Computed values

crystal; space group; method; remark; average volume per atom [Å^3/atom]; experiment
AlScTe3; No. 148; DFT-PBEsol; -; 27.2; -
Cu4PbPt3; No. 2; DFT-PBEsol; -; 14.3; -
InSSbSn; No. 160; DFT-PBEsol; -; 29.8; -
As2CaLa2; No. 127; r²SCAN+D3(BJ); -; 27.4; -
Lu4PdAuCu2; Pm; DFT-r2SCAN; -; 20.8; -
Sr3SiO; Pnma; r²SCAN+rVV10; -; 25.3; volume 25.54 Å³/atom (diffraction)
Cd2HgMgTe4; No. 82; DFT-r2SCAN; -; 34.8; -
Ca2GaInN2; No. 99; MACE-MPA-0 (machine-learned potential); -; 17.3; -
Li10ZnAgCu2; C2; r²SCAN+D3(BJ); -; 14.8; -
Ag2HfPt12Zr; No. 139; PET-OMat-S (machine-learned potential); -; 16.2; -
CuMn4S8; No. 216; DFT-r2SCAN; not the ground state; 17.9; -
N2OTi2; No. 36; SevenNet-0 (machine-learned potential); -; 16.5; -
C6NbRu4Ta3; No. 1; PET-OMat-S (machine-learned potential); -; 12.1; -
Mn4Ni5Pd; No. 47; SevenNet-l3i5 (machine-learned potential); doubtful: it relaxed to a cell whose proportions differ from the given one's by over 8%; 12.3; -
NaAg3ZrSeS3; R3m; r²SCAN+rVV10; -; 25.3; -
Bi2Cu2HfO4Se2; No. 139; SevenNet-l3i5 (machine-learned potential); -; 15.5; -
Ba4InZn2; No. 166; DFT-PBEsol; -; 37.7; -
cadmium selenide; No. 136; Stillinger-Weber (force field); -; 30.1; CdSe (P63mc): volume 28.05 Å³/atom (diffraction)
Ag3Al2Co2; No. 2; DFT-r2SCAN; -; 14.3; -
HfPd6Zn5; No. 65; DFT-r2SCAN; -; 14.6; -
Co8Fe2Ni5Pd; No. 8; DFT-PBEsol; -; 10.8; -
Cu4NbNi8Ta3; No. 42; PET-OMat-S (machine-learned potential); -; 12.6; -
FeTaTi2; No. 40; DFT-r2SCAN; -; 15.2; -
Cu4GeSe6Ti; No. 8; DFT-PBEsol; doubtful: it relaxed to a cell whose proportions differ from the given one's by over 8%; 21.2; -
FeGe; Pm-3m; SCAN; -; 11.5; FeGe (P213): volume 12.89 Å³/atom (diffraction)
Ti6Fe4AlIn; I4/mmm; DFT-r2SCAN; -; 14.4; -
NbRu3; No. 139; DFT-r2SCAN; -; 14.6; -
HfNi3Zn2; No. 164; DFT-r2SCAN; -; 12.9; -
Mg2SSeTe6Zn6; No. 8; DFT-HSE06; -; 27.9; -
BaNiGa2; R-3m; r²SCAN+SOC; -; 22.6; -
CsF6LiTi; No. 149; PET-MAD-S 1.6 (machine-learned potential); -; 17.1; CsF6LiTi (Pbcn): volume 15.73 Å³/atom (295 K, diffraction)
AgAlGaPd6; No. 42; SCAN+rVV10; -; 14.6; -